[DFT-PBE] Ag-Zn compound Ag3Zn7 [P3m1], tin-on-zinc substitution (site 6 of 7), x_Sn = 4.76%: a-axis lattice constant = 2.926 Å, lattice constant c = 22.07 Å, average nearest-neighbor distance at the 12-coordinate dopant site = 2.933 Å, relative variation of the volume per atom = 3.072 %
[MACE-MPA-0 (machine-learned potential)] ordered Sc0.75Al0.25N [Pm-3m], neutral missing nitrogen atom (next to 2 Al and 4 Sc), supercell size: 32 atoms, reference: pure elements: defect formation enthalpy ΔH_f = 2.4 eV
[DFT-PBE] BAl2N3 [Cm]: static relative permittivity = 15
[r2SCAN+rVV10] ordered Ge0.5Si2.5N4 [Pm], sulfur-on-nitrogen substitution (site 8 of 8), 1 in every 24 substituted: calculated largest energy gap near the Fermi level = 3.667 eV, calculated gap between the highest occupied and lowest unoccupied levels = 0.000 eV
[PW91] Au-In compound Au3In [Pmmn], (100) surface, 9.4 Å thick (remark: doubtful: it includes the strain energy of another functional's geometry): E_surf = 0.5 J m-2
[PBE+D3(BJ)] GaTeCl [Pnnm], sheet, 2 layers: IP = 6.5 eV
[DFT (LDA)] Na2Te [Fm-3m], (111) surface, 8.4 Å film: E_surf = 0.3 J m-2
[DFT-PBE] zircon-type ScAsO4: volumetric mass density = 4.237 g cm⁻³, mean nearest-neighbour distance = 1.794 Å, a-axis lattice constant = 6.825 Å, lattice constant c = 6.188 Å, average bond length from Sc to its 8 closest atoms = 2.248 Å [experiment: a = 6.71, c = 6.113 Å (zircon)]
[DFT (LDA)] TaSiC2 [P63mc] (remark: doubtful: it includes the strain energy of another functional's geometry): ΔH_f = 0.1 eV per atom
[DFT-HSE06] InGaS3 (indium gallium sulfide) [R3c], neutral missing gallium atom, 40-atom host supercell: calculated largest energy gap near the Fermi level = 1.079 eV, highest spin moment of any atom = 0.262 μ_B [experiment: undoped InGaS3 (P61): band gap 2.73 eV (imaging spectroscopic ellipsometry)]
[DFT-PBEsol] In-Ga compound In2Ga [Fmmm], (010) surface, 11.9 Å thick (remark: doubtful): mean density of states in a window of roughly ±0.2 eV centred on E_F = 0.488 states/eV per atom
[AM05] ZrTa2C3 (zirconium tantalum carbide) [Immm], (001) surface, 14.5 Å thick: electron work function = 4.0 eV
[DFT-PBE] wolframite-type MgWO4 [P2/c]: minimum atomic pair distance r_min = 1.804 Å
[DFT-PBEsol] Ti-W compound TiW4 [C2/m], (100) surface, 6.4 Å thick: mean density of states in a window of roughly ±0.2 eV centred on E_F = 1.202 states/eV per atom
[DFT-r2SCAN] Ga2NP [P3m1]: a-axis lattice constant = 3.526 Å, lattice constant c = 11.59 Å
[DFT-r2SCAN] Zr4S2Se3Te3 [P3m1]: calculated gap between the highest occupied and lowest unoccupied levels = 0.038 eV
[DFT-PBEsol] TaNbO5 (tantalum niobium oxide) [P-1]: mixing energy relative to Nb2O5 and Ta2O5 in the C2/c structure = 1.413 meV atom⁻¹
[DFT-PBE] ordered Ga0.6Al0.4Sb(100) [Imm2], 8.7 Å thick: calculated energy gap = 0.7 eV [experiment: Ga0.6Al0.4Sb (alloy, F-43m): band gap 1.16 eV (300 K, cast ingot, p-type 8.6e17 to 2.8e18 cm-3, optical)]
[SCAN] CrB-type YGe (remark: doubtful: it includes the strain energy of another functional's geometry): ΔH_f = -1.0 eV per atom
[DFT-r2SCAN] chalcopyrite CdGeAs2 [I-42d], Ga substituting for Cd, 12.5% Ga: a-axis lattice constant = 5.971 Å, lattice constant c = 11.32 Å, average nearest-neighbor distance at the 4-coordinate dopant site = 2.519 Å, relative variation of the volume per atom = -0.350 %
[DFT-PBEsol] vacancy-ordered double perovskite Cs2WCl6(111), 18.3 Å thick (remark: doubtful: the average over energy may be far from the value at the Fermi level itself, and can even change the other way): mean density of states in a window of roughly ±0.2 eV centred on E_F = 1.489 states/eV per atom
[DFT-PBEsol] ordered Cd0.5Zn0.5Te(11-20) [R3m], 8.9 Å thick: E_surf = 0.3 J m-2
[DFT (LDA)] rock-salt AgCl [Fm-3m], neutral Ag vacancy, 32-atom cell, Ag-rich: defect formation enthalpy ΔH_f = 0.1 eV
[DFT-r2SCAN] BaSeS(010) [Cc], 9.8 Å thick: calculated E_g (direct) = 1.548 eV